Simulation summary

r2SCAN meta-GGA predicts that LaCu (space group Cmcm, No. 63) (no spin) has a volume of 24.8 Å3/atom.
r2SCAN meta-GGA predicts that Sc$_{5}$MgCo$_{4}$ (space group P4/mmm, No. 123) has a volume of 17.2 Å3/atom.
r2SCAN meta-GGA predicts that Cu3Au-type ZrIr$_{3}$ has a volume of 15.5 Å3/atom. In the lab, ZrIr3 (Pm-3m) shows a volume of 15.29 Å³/atom (diffraction).
r2SCAN meta-GGA predicts that CoPd (space group P4/mmm, No. 123) has a volume of 13.1 Å3/atom.